How well do first-principles methods describe Ta2Pd3Te5 (Pnma)?

Band gap
- calculated, r2SCAN+rVV10: 0.00 eV
- calculated, rev-vdW-DF2: 0.00 eV
- measured: 0.05 eV (orthorhombic Pnma layered van der Waals, single crystal, ARPES)